crystal & space group & case & functional & remark & highest phonon wavenumber at q = 0 (without LO–TO splitting) [1/cm] & lab value \\
\hline
Ga4PAsSb2 & P-4m2 & - & WC & without LO-TO splitting & 328 & - \\
zircon-type YVO$_4$ & - & at 6 GPa & DFT-r2SCAN & without LO-TO splitting & 948 & YVO4 (I41/amd) at ambient pressure: highest zone-centre phonon = 891 cm⁻¹ (powder, FT-Raman) \\
ordered Mg$_{0.25}$Cd$_{0.75}$O & P$\bar{4}$3m & - & DFT-PBEsol & without LO-TO splitting & 490 & - \\
ordered BeTe$_{0.75}$Se$_{0.25}$ & Amm2 & +1% biaxial strain in the (010) plane & DFT-r2SCAN & without LO-TO splitting & 514 & - \\